Simulation summary

At the PBEsol level, NiMo8 (I4/mmm) shows a cell volume per atom of 14.9 Å³ per atom.

According to vdW-DF, MgZr2ScRu2 (I4/mmm) has a density of electronic states g(E) within roughly 0.4 eV on either side of the Fermi level of 0.660 states/eV per atom.

According to PBEsol, UV2 (Fd-3m) has a Θ_D (elastic) of 263.8 K.

At the MACE-MPA-0 (machine-learned potential) level, Ni2PdSn2 (P3m1) ((0001) in-plane biaxial strain of +1.5%) shows an E(ε) − E(0) of 6.110 meV atom⁻¹ and an avg. in-plane stress (+ = tension) of 3.771 GPa.

At the r2SCAN level, La4RhLi3 (Pmm2) (constrained to the La4RhCu3 lattice) shows a Θ_D (elastic) of 115.7 K.

According to PBEsol, FeCo3Ni3 (I4mm) has a net spin moment of 1.30 μB/atom.

At the PET-OMat-S (machine-learned potential) level, SrCd5Se6 (C2/m) (remark: without LO-TO splitting) shows a highest phonon wavenumber at q = 0 (without LO–TO splitting) of 164 cm-1.

At the PBEsol level, BaPbTi2O6 (Pmm2) (constrained to the BaPbSn2O6 lattice) (remark: doubtful) shows an effective mass of electrons of 0.82 m₀.

According to mBEEF, Pt7Ni (Fm-3m) (-3% axial strain in the [111] direction) has a net spin moment of 0.27 μB/atom.

According to PBEsol, double perovskite tricalcium tungstate ((100) in-plane biaxial strain of +1.5%) (remark: doubtful) has a directionally averaged hole effective mass (harmonic mean) of 4.199 m₀.

According to LDA, CdSe (Fm-3m) has a heat of formation of -0.51 eV per atom. Measurements on CdSe (P63mc) find a formation enthalpy of -143 kJ/mol (298 K, experimental value quoted from handbooks).

At the PBEsol level, Ba4CaTe5 (R-3m) ((0001) in-plane biaxial strain of +1.5%) shows a cell volume per atom of 40.1 Å³ per atom.